{"compound": "Ag1 As1 Rb2", "space_group": "Cmcm", "system": "start: r²SCAN", "method": "G0W0 from r2SCAN", "smallest direct energy gap from single-shot GW with r²SCAN orbitals and eigenvalues [eV]": 2.16, "offset of the smallest direct gap above the band gap in G0W0 starting from r2SCAN [eV]": 0.00}
{"compound": "Cl11 Ge4 Li3", "space_group": "P1̄", "system": "start: r²SCAN", "method": "G0W0 from r2SCAN", "smallest direct energy gap from single-shot GW with r²SCAN orbitals and eigenvalues [eV]": 4.52, "offset of the smallest direct gap above the band gap in G0W0 starting from r2SCAN [eV]": 0.02}
{"compound": "Ca1 Ga1 H1 Sn1", "space_group": "P3m1", "system": "start: r²SCAN", "method": "G0W0 from r2SCAN", "smallest direct energy gap from single-shot GW with r²SCAN orbitals and eigenvalues [eV]": 1.65}
{"compound": "spinel cadmium gallium oxide", "space_group": "Fd3̄m", "system": "start: r²SCAN", "method": "G0W0 from r2SCAN", "smallest direct energy gap from single-shot GW with r²SCAN orbitals and eigenvalues [eV]": 3.98, "offset of the smallest direct gap above the band gap in G0W0 starting from r2SCAN [eV]": 0.07, "experimental value": "band gap 3.5 eV (powder, diffuse reflectance)"}
{"compound": "zinc(II) chloride", "space_group": "I4̄2d", "method": "G0W0 from r2SCAN", "smallest direct energy gap from single-shot GW with r²SCAN orbitals and eigenvalues [eV]": 7.05, "offset of the smallest direct gap above the band gap in G0W0 starting from r2SCAN [eV]": 0.00}
{"compound": "gallium sesquitelluride", "space_group": "Cc", "method": "G0W0 from r2SCAN", "smallest direct energy gap from single-shot GW with r²SCAN orbitals and eigenvalues [eV]": 1.80, "offset of the smallest direct gap above the band gap in G0W0 starting from r2SCAN [eV]": 0.19}
{"compound": "Li2 Mg1 O4 Zr1", "space_group": "I4̄m2", "method": "G0W0 from r2SCAN", "smallest direct energy gap from single-shot GW with r²SCAN orbitals and eigenvalues [eV]": 5.89, "offset of the smallest direct gap above the band gap in G0W0 starting from r2SCAN [eV]": 0.25}
{"compound": "caustic soda", "space_group": "Imm2", "method": "G0W0 from r2SCAN", "smallest direct energy gap from single-shot GW with r²SCAN orbitals and eigenvalues [eV]": 7.60, "offset of the smallest direct gap above the band gap in G0W0 starting from r2SCAN [eV]": 0.00}
{"compound": "F3 Sn1", "space_group": "Fm3̄m", "system": "start: r²SCAN", "method": "G0W0 from r2SCAN", "smallest direct energy gap from single-shot GW with r²SCAN orbitals and eigenvalues [eV]": 6.51, "offset of the smallest direct gap above the band gap in G0W0 starting from r2SCAN [eV]": 0.57}
{"compound": "As1 Au2 K5 O4", "space_group": "P4̄2m", "system": "start: r²SCAN", "method": "G0W0 from r2SCAN", "smallest direct energy gap from single-shot GW with r²SCAN orbitals and eigenvalues [eV]": 2.62, "offset of the smallest direct gap above the band gap in G0W0 starting from r2SCAN [eV]": 0.02}
{"compound": "In1 Li4 Na1 O4", "space_group": "P2/m", "system": "start: r²SCAN", "method": "G0W0 from r2SCAN", "smallest direct energy gap from single-shot GW with r²SCAN orbitals and eigenvalues [eV]": 5.84, "offset of the smallest direct gap above the band gap in G0W0 starting from r2SCAN [eV]": 0.10}
{"compound": "strontium metatantalate", "space_group": "Pnma", "method": "G0W0 from r2SCAN", "smallest direct energy gap from single-shot GW with r²SCAN orbitals and eigenvalues [eV]": 5.28, "offset of the smallest direct gap above the band gap in G0W0 starting from r2SCAN [eV]": 0.00, "experimental value": "band gap 4.4 eV (orthorhombic)"}
{"compound": "As3 Cd1 O6 Rb1", "space_group": "P3", "method": "G0W0 from r2SCAN", "smallest direct energy gap from single-shot GW with r²SCAN orbitals and eigenvalues [eV]": 4.12, "offset of the smallest direct gap above the band gap in G0W0 starting from r2SCAN [eV]": 0.04}
{"compound": "mercurous sulphate", "space_group": "P2/c", "system": "start: r²SCAN", "method": "G0W0 from r2SCAN", "smallest direct energy gap from single-shot GW with r²SCAN orbitals and eigenvalues [eV]": 4.91, "offset of the smallest direct gap above the band gap in G0W0 starting from r2SCAN [eV]": 0.97}
{"compound": "Ba2YNbO6", "space_group": "Fm-3m", "method": "G0W0 from r2SCAN", "smallest direct energy gap from single-shot GW with r²SCAN orbitals and eigenvalues [eV]": 4.90, "offset of the smallest direct gap above the band gap in G0W0 starting from r2SCAN [eV]": 0.00, "experimental value": "band gap 3.8 eV (powder, diffuse reflectance)"}
{"compound": "CdInGaTe4", "space_group": "I-4", "method": "G0W0 from r2SCAN", "smallest direct energy gap from single-shot GW with r²SCAN orbitals and eigenvalues [eV]": 2.10, "offset of the smallest direct gap above the band gap in G0W0 starting from r2SCAN [eV]": 0.00}
{"compound": "In2 Li1 P1 S2", "space_group": "P4̄m2", "system": "start: r²SCAN", "method": "G0W0 from r2SCAN", "smallest direct energy gap from single-shot GW with r²SCAN orbitals and eigenvalues [eV]": 2.30, "offset of the smallest direct gap above the band gap in G0W0 starting from r2SCAN [eV]": 0.00}
{"compound": "Cs1 Cu1 Se3 Ti1", "space_group": "Cmc2₁", "system": "start: r²SCAN", "method": "G0W0 from r2SCAN", "smallest direct energy gap from single-shot GW with r²SCAN orbitals and eigenvalues [eV]": 1.03, "offset of the smallest direct gap above the band gap in G0W0 starting from r2SCAN [eV]": 0.05}
{"compound": "schafarzikite-type MgSb₂O₄", "system": "start: r²SCAN", "method": "G0W0 from r2SCAN", "smallest direct energy gap from single-shot GW with r²SCAN orbitals and eigenvalues [eV]": 4.15, "offset of the smallest direct gap above the band gap in G0W0 starting from r2SCAN [eV]": 0.00}
{"compound": "LiCl3", "space_group": "C2/m", "system": "start: r²SCAN", "method": "G0W0 from r2SCAN", "smallest direct energy gap from single-shot GW with r²SCAN orbitals and eigenvalues [eV]": 4.66, "offset of the smallest direct gap above the band gap in G0W0 starting from r2SCAN [eV]": 0.11}
{"compound": "2H-lead diiodide", "system": "start: r²SCAN", "method": "G0W0 from r2SCAN", "smallest direct energy gap from single-shot GW with r²SCAN orbitals and eigenvalues [eV]": 3.49, "offset of the smallest direct gap above the band gap in G0W0 starting from r2SCAN [eV]": 0.00, "experimental value": "band gap 2.3 eV (hexagonal, 300 K, direct)"}
{"compound": "Li2CaSiO4", "space_group": "I-42m", "method": "G0W0 from r2SCAN", "smallest direct energy gap from single-shot GW with r²SCAN orbitals and eigenvalues [eV]": 9.09, "offset of the smallest direct gap above the band gap in G0W0 starting from r2SCAN [eV]": 0.48}
{"compound": "I2 Nb2 S1 Se1", "space_group": "Imm2", "method": "G0W0 from r2SCAN", "smallest direct energy gap from single-shot GW with r²SCAN orbitals and eigenvalues [eV]": 0.88, "offset of the smallest direct gap above the band gap in G0W0 starting from r2SCAN [eV]": 0.00}
{"compound": "Ga2Br3Cl", "space_group": "Cm", "system": "start: r²SCAN", "method": "G0W0 from r2SCAN", "smallest direct energy gap from single-shot GW with r²SCAN orbitals and eigenvalues [eV]": 4.96, "offset of the smallest direct gap above the band gap in G0W0 starting from r2SCAN [eV]": 0.19}